DFT results

HfSSe (P3m1), under 0.5 GPa / HSE06+D3(BJ) / computed E_gap 0.84 eV
InGa3TiSb5 (R3m), on the lattice of InGa3AlSb5 / PBEsol+DMFT / computed E_gap 0.00 eV
ordered Mg0.5Zn0.5O (P-4m2), under 5 GPa / GLLB-SC / computed E_gap 4.43 eV; vs observed: Mg0.5Zn0.5O (alloy, P63mc): band gap = 4.5 eV (film)
NbOsAs (F-43m) / TPSSh / computed E_gap 0.81 eV
BeSiAs2 (I-42d), using the BeSiP2 cell parameters / r2SCAN50 / computed E_gap 3.35 eV
Ba3Au2Zn2As4 (P-3m1), +3% uniaxial strain along [1-100] / BEEF-vdW / computed E_gap 0.00 eV
ordered Sn0.25Si0.75O2 (Cmmm), using the GeSi3O8 cell parameters / HSE06 / computed E_gap 6.70 eV
α-V2O5 (Pmmn), (001)-plane biaxial strain: -1% / PBEsol / computed E_gap 1.96 eV; vs observed: unstrained V2O5 (Pmmn): band gap = 2.35 eV
ScPdAg (Fmm2) / HSEsol / computed E_gap 0.00 eV
Fe2CuAl3 (P4/mmm), -1.5% uniaxial strain along [110] / PBEsol+DMFT / computed E_gap 0.00 eV
ordered InP0.6As0.4 (I-4m2) / PBE0 / computed E_gap 1.35 eV; vs observed: InP0.6As0.4 (alloy, F-43m): band gap = 0.93 eV (film, 4 K, photoluminescence)
In2Ga3P3As2 (R3m), +1% biaxial strain in the (11-20) plane / HSE03 / computed E_gap 0.59 eV
chalcopyrite AgFeSe2 (I-42d) / HSE06 / computed E_gap 1.71 eV; vs observed: band gap = 0.23 eV (chalcopyrite)
HfTiN2S (I4mm), (001)-plane biaxial strain: -1% / HSE06 / computed E_gap 1.75 eV
Mg3Zn2O5 (R-3m), at 6 GPa / GW (G0W0@r2SCAN) / computed E_gap 5.60 eV
MoTi3C4 (I4/mmm) / rev-vdW-DF2 / computed E_gap 0.00 eV
MgZrPd2 (I4/mmm) / HISS / computed E_gap 0.00 eV
Nb3W (Pm-3n), +2.25% shear strain between [001] and [110] / vdW-DF3-opt2 / computed E_gap 0.00 eV
CoRu3Pd4Si4 (I-42m) / HSE06 / computed E_gap 0.00 eV
BeHgMg2Se4 (R3m) / sX-LDA / computed E_gap 1.44 eV
CaMgSeS (Amm2), -2.4% strain applied along the [010] axis / vdW-DF-cx / computed E_gap 2.65 eV
SrCu2Te2 (I4/mmm) / HSE06 / computed E_gap 1.18 eV
Ba2Cu3AgO4 (C2/m), -1% strain applied along the [010] axis / optPBE-vdW / computed E_gap 1.72 eV
Zr3Si5 (P-62m) / HSE06 / computed E_gap 0.00 eV
BeZn2SeTe2 (P3m1) / HSE06 / computed E_gap 1.81 eV
ordered SnS0.25Se0.25Te0.5 (R3m), ε_biax = +3.6% in the (11-20) plane, all other strains zero / mBJ (remark: doubtful: the cells may differ in a second way, such as a distortion that only some of them made, so their differences needn't come from the stated change) / computed E_gap 0.51 eV
Rb2KTeH (P4/mmm), +1% uniaxial strain along [100] / PBEsol+D3 / computed E_gap 2.21 eV
CrB-type CaSi, -3% strain along the [100] axis, no transverse cell relaxation / TPSS / computed E_gap 0.00 eV
MgPd5 (Cmmm) / HSE06 / computed E_gap 0.00 eV
Ni2Ag3 (R-3m) / AM05 / computed E_gap 0.00 eV
Ca3MgCu2 (P4/mmm) / BEEF-vdW / computed E_gap 0.00 eV
AlB4N4P (R3m), +1.2% [11-20]/[1-100] shear strain / r²SCAN / computed E_gap 0.00 eV